DFT results

CrCo5(100) (C2/m), 14.7-Å-thick slab / PBEsol (remark: doubtful) / work function: 4.71 eV
Fe8Ni (I4/mmm) / PBEsol+DMFT / largest lasting moment of a d shell in the paramagnet: 2.012 μB / largest instantaneous moment of a d shell: 2.472 μB
MgZn5S2Se4 (Cm) / HSE06 / mean distance from Zn to its 4 nearest neighbours: 2.440 Å
ZrTiN2 (P4mm) / LAK / density of states within about 0.4 eV of the Fermi level: 0.390 states/eV per atom
Ta2W(10-11) (P-3m1), 9.2-Å-thick slab / HSE06 / work function: 3.34 eV
MgAg2TiS4(100) (I-4), 8.5-Å-thick slab / PET-OMAD-S (machine-learned potential) / surface energy: 0.50 J/m²
Pb3S2Se(010) (P21/m), 4.2-Å-thick slab / TASK / electron affinity: 2.15 eV
wurtzite-stannite copper zinc silicon sulfide / PBEsol / volume: 17.6 Å³ per atom [experiment: volume = 18.26 Å³/atom (296 K, diffraction)]
Rh3Ga (Pmmn), (100) surface, 4.4 Å film / r2SCAN / work function: 4.83 eV
MnFe6Ge (P-6m2), neutral Ge on the Fe site (site 2 of 2), periodic cell with 24 atoms / r2SCAN / density of states within about 0.4 eV of the Fermi level: 0.651 states/eV per atom / spin polarisation near the Fermi level: -53.38 % / net spin moment of the cell: 57.54 μB / largest spin moment on one atom: 3.825 μB
hexagonal lanthanum oxysulfide (P-3m1), +3% biaxial strain in the (0001) plane / HSE06 / computed widest gap near the Fermi level: 4.242 eV / computed gap between filled and empty levels: 4.242 eV
Y5Sc4Rh4 (I4/m) / PBEsol / lowest optical phonon at the zone centre (negative if imaginary): 41.04 cm⁻¹
Ca3N2 (C2/m), (100) surface, 12.1 Å film / HSE06 / ionization potential: 2.89 eV
GaAl3P4 (Pmm2), neutral Al-on-Ga antisite, under -0.75% of biaxial strain in the (100) plane ({110} on the underlying cubic axes), 32-atom cell / evGW0@r²SCAN / computed widest gap near the Fermi level: 2.255 eV / computed gap between filled and empty levels: 2.255 eV
BaRuP(100) (P4/nmm), 6.0-Å-thick slab / PBEsol / work function: 2.81 eV
θ-tantalum mononitride (P-6m2), Ga-on-Ta substitution, 1 out of 18 / vdW-DF-cx / density of states within about 0.4 eV of the Fermi level: 0.253 states/eV per atom